{"formula": "CaRh2O6", "sg": "P-31m", "xc": "HSE06", "remark": "doubtful: the result may have an error that comes from the set-up or the analysis", "lowest optical phonon frequency at Γ (imaginary shown as negative) [cm-1]": -2139}
{"formula": "2H-SnS2", "sg": "P-3m1", "case": "-3% uniaxial strain along [1-100]", "xc": "r2SCAN+D3(BJ)", "lowest optical phonon frequency at Γ (imaginary shown as negative) [cm-1]": 203.5, "average lattice thermal conductivity at room temperature [W/(m K)]": 12.92, "lattice contribution to the thermal conductivity normal to the c axis at room temperature [W/(m K)]": 18.13, "isotropic average of the lattice thermal conductivity tensor at room temperature in the absence of isotopic disorder [W/(m K)]": 13.25, "experiment": "SnS2 (P-3m1): thermal conductivity 3.45 W/(m K) (nanostructure, 16 nm, in the basal plane, 295 K, microfabricated thermoelectric measurement platform)"}